| formula | space group | case | theory | remark | result | measured |
|---|---|---|---|---|---|---|
| InGa₂Sb₃ | No. 119 | (100) slab, 6.6-Å-thick slab | GGA-PBEsol | - | surface energy 0.53 J/m2 | - |
| Al3GaSb2As2 | Fmm2 | - | GGA-PBE | - | density 4.216 g/cm³; mean distance to the nearest neighbour 2.558 Å; lattice constant a 8.454 Å; lattice constant b 8.463 Å; lattice constant c 11.98 Å; mean distance from Al to its 4 nearest neighbours 2.591 Å | - |
| La3YO4I4 | I4mm | - | PBE+D3(BJ) | - | calculated band gap 3.25 eV | - |
| HgGeSb₂ | No. 160 | - | GGA-PBE | doubtful: it includes the strain energy of another functional's geometry | energy of formation 0.16 eV/atom | - |
| ZrTiNbN₃ | No. 5 | - | PET-OMAD-S (machine-learned potential) | - | volume 10.6 Å³/atom | - |
| Te4TiGeO12 | P-1 | - | SevenNet-0 (machine-learned potential) | - | shear modulus (Hill average) 14.63 GPa; Young's modulus (Hill average) 36.07 GPa; highest zone-centre vibration of the computed cell 734.0 cm⁻¹; energy of mixing from Te2GeO6 and Te2TiO6 in the P21/c structure 1.059 meV/atom; Poisson's ratio (Hill average) 0.232; longitudinal speed of sound in a polycrystal 3.023 km/s | - |
| SnP | No. 164 | - | BLYP | doubtful: it includes the strain energy of another functional's geometry | energy of formation 0.04 eV/atom | - |
| Si5CGe4 | Imm2 | Bi substituting for Ge (site 1 of 2), 25% Bi | GGA-PBEsol | - | lattice constant a 3.912 Å; lattice constant b 19.07 Å; lattice constant c 5.361 Å; mean distance from the doped site to its 4 nearest neighbours 2.673 Å; change in volume per atom 7.140 % | - |
| ordered In₀.₅Al₀.₅P | No. 115 | Cd_Al, 1 out of 8 | GGA-PBEsol | - | substitution energy 1.74 eV | - |
| rock-salt CaTe | No. 225 | (110) slab, 4.5-Å-thick slab | PET-OMat-S (machine-learned potential) | - | surface energy 0.47 J/m2 | - |
| Sb₂Se₃ | No. 62 | - | PBE+D3(BJ) | - | lattice constant a 11.68 Å; lattice constant b 3.990 Å; lattice constant c 11.31 Å; density 6.056 g/cm³; mean distance to the nearest neighbour 2.692 Å; mean spacing of the layers 5.838 Å | a = 11.788, b = 3.979, c = 11.635 Å (300 K, powder XRD, on the paper's own axes), density 5.84 g/cm³ (orthorhombic) |
| TiO₂ | - | slab cut parallel to the (101) plane, approximately 10 Å thick, with S on the outermost O sites | GGA-PBE | - | calculated band gap 1.57 eV | - |
| CaBe2Ge2 | P4/nmm | (100) surface, 8.1 Å film | r2SCAN+D3(BJ) | - | density of states within about 0.2 eV of the Fermi level 0.233 states/eV per atom | - |
| ordered In₀.₂₅Ga₀.₂₅Al₀.₅N | No. 156 | (112̄0) slab, 8.1-Å-thick slab | HSE06@PBE | - | electron affinity 3.79 eV | - |
| GeTiO₃ | No. 148 | - | MACE-MPA-0 (machine-learned potential) | doubtful: it includes the strain energy of another functional's geometry | energy of formation -2.42 eV/atom | - |
| TiTaSi4 | Amm2 | - | PET-OMAD-S (machine-learned potential) | - | volume 14.2 Å³/atom | - |
| NbMnGe | No. 189 | (101̄0) slab, 5.5-Å-thick slab | GGA-PBE | - | work function 3.82 eV | - |
| NaCuO₂ | No. 12 | - | GGA-PBE | - | shortest distance between two atoms 1.857 Å | - |
| TiFeB₂ | No. 31 | - | PET-OMat-S (machine-learned potential) | not the ground state | volume 9.2 Å³/atom | - |
| CuAu-ordered Ga₀.₅Al₀.₅As | - | Al_Ga (q = 0), 32 atoms per supercell, pure elements as reference | PET-OMat-S+D3(BJ) (machine-learned potential) | - | defect formation energy -0.24 eV | - |
| MgTaN₂ | - | slab cut parallel to the (110) plane, slab thickness ca. 9 Å, Miller indices {100} in the underlying cubic lattice, Cd substitution at the outermost Mg positions | r²SCAN | - | density of states within about 0.2 eV of the Fermi level 0.278 states/eV per atom | - |
| Ga₅AlN₆ | No. 157 | - | GGA-PBE | - | lattice constant a 5.547 Å; lattice constant c 5.211 Å | - |
| Pt3Al7 | Im-3m | Ge substituting for Al (4-fold site), 7.14% Ge | LDA+SOC | doubtful | density of states within about 0.4 eV of the Fermi level 0.242 states/eV per atom | - |
| ordered Sn₀.₅Si₀.₅O₂ | No. 4 | (100) slab, 9.3-Å-thick slab | GGA-PBE | - | mean distance to the nearest neighbour 1.701 Å; distance between the film's outermost nuclei 7.117 Å; shortest distance between two atoms 1.613 Å | - |
| CoAuIn₄ | No. 166 | (112̄0) slab, 4.5-Å-thick slab | GGA-PBE | - | density of states within about 0.2 eV of the Fermi level 0.709 states/eV per atom | - |
| K₂NaSb | No. 186 | - | GGA-PBEsol | - | volume 37.7 Å³/atom | - |
| CsI | Fm-3m | (001) surface, 11.5 Å film | r²SCAN | doubtful: it includes the strain energy of another functional's geometry | surface energy 0.08 J/m2 | - |
| fluorite-type PtGa₂ | No. 225 | V_Ga (q = 0), 24-atom supercell | r²SCAN | - | mean outward shift of the defect site's first shell of neighbours 0.061 Å; largest shift of a host atom 0.065 Å | - |
| HfSnS₂Se₂ | No. 6 | - | PET-OMat-S+D3(BJ) (machine-learned potential) | - | volume 23.8 Å³/atom | - |
| WGeSi | No. 107 | (100) slab, 9.9-Å-thick slab | GGA-PBE | - | density of states within about 0.2 eV of the Fermi level 0.571 states/eV per atom | - |
| CoFe | P-6m2 | (11-20) surface, 4.8 Å film | GGA-PBE | doubtful | net moment 2.27 μB/atom | - |
| Ir2P | Fm-3m | C substituting for P, 1 in 8 | GGA-PBE | - | substitution energy 4.09 eV | - |